Computed values

Compound & Symmetry & System & Method & Remark & Result & expt. \\
\hline
Ca$_4$BaO$_5$ & C2/m & - & r2SCAN & - & theoretical E$_g$ 3.6 eV & - \\
Cd$_2$CuAs$_2$O$_8$ & P$\bar{1}$ & - & LDA & doubtful: it includes the strain energy of another functional's geometry & formation energy -1.2 eV per atom & - \\
anti-CdI2-type Ti$_2$O & P$\bar{3}$m1 & +3% shear, axes [11$\bar{2}$0] and [1$\bar{1}$00] & BEEF-vdW & - & min. optical phonon freq. at Γ (imag. as negative) 151.8 cm-1 & - \\
HfInSe2 & R-3m & - & HSE06 & - & theoretical E$_g$ 0.0 eV & - \\
Fe2CoGe & F-43m & - & revTPSS & - & theoretical E$_g$ 0.0 eV & - \\
PdRb$_2$AsP & P2$_1$/m & biaxially strained by -1.2% in the (001) plane & DD-RSH-CAM & - & theoretical minimum direct band gap 2.334 eV & - \\
MgCaPH & R$\bar{3}$m & biaxially strained by +1% in the (11$\bar{2}$0) plane & HSE03 & - & min. optical phonon freq. at Γ (imag. as negative) 119.0 cm-1 & - \\
Cu$_4$PtAg & F$\bar{4}$3m & - & PBEsol & - & atomic volume 13 Å3/atom & - \\
SnHgCuNaS$_4$ & I$\bar{4}$ & - & AM05 & - & atomic volume 24 Å3/atom & - \\
TaGe$_2$ & Fddd & - & r2SCAN & - & atomic volume 16 Å3/atom & TaGe2 (P6222): volume = 15.79 Å³/atom (diffraction) \\
PbZn3SSe3 & Cm & - & HSE06 & - & atomic volume 25 Å3/atom & - \\
Rb2InAlS4 & P2/m & - & r2SCAN & - & min. optical phonon freq. at Γ (imag. as negative) 63.33 cm-1; mean clamped-ion dielectric constant 4.902; long-wavelength index of refraction (isotropic average) 2.214 & - \\
BeK$_2$Rb$_2$AsP & R3m & - & PBEsol & - & theoretical E$_g$ 0.9 eV & - \\
Na2ThPbSeS3 & Pm & - & PBEsol & - & atomic volume 25 Å3/atom & - \\
Cu$_2$MgSiS$_2$Se$_2$ & Fmm2 & - & r2SCAN & - & atomic volume 20 Å3/atom & - \\
SrB2PtO6 & R-3 & +1% biaxial strain in the (11-20) plane & r2SCAN & - & c lattice constant 17.07 Å; ρ 5.699 g/cm^3; average nearest-neighbor distance 1.555 Å; distance from boron to the closest atom in its first coordination shell 1.376 Å; largest B–ligand distance in the first coordination shell 1.380 Å; strain perpendicular to the (11$\bar{2}$0) plane -0.802 % & - \\